[r2SCAN meta-GGA] Ag1 Ge1 Yb1 (P-62m): spin moment of Yb = 0.36 μB; vs observed: ordered moment 1.62 μB (for Yb, neutron diffraction)
[rVV10] pyrochlore ytterbium dititanate: spin moment of Yb = 0.80 μB; vs observed: ordered moment 0.87 μB (for Yb, neutron powder diffraction)
[rVV10] YbP (ytterbium monophosphide) (Fm-3m): spin moment of Yb = 0.00 μB; vs observed: ordered moment 0.79 μB (for Yb)
[revPBE+D3] orthoferrite YbFO (Pnma): spin moment of Yb = 0.54 μB, spin moment of Fe = 2.56 μB
[HSEsol] Na1 S2 Yb1 (R-3m): spin moment of Yb = 0.97 μB
[DFT-LDA] Fe2 O4 Yb1 (R-3m): spin moment of Yb = 0.21 μB, spin moment of Fe = 2.99 μB, spin moment of O = 0.14 μB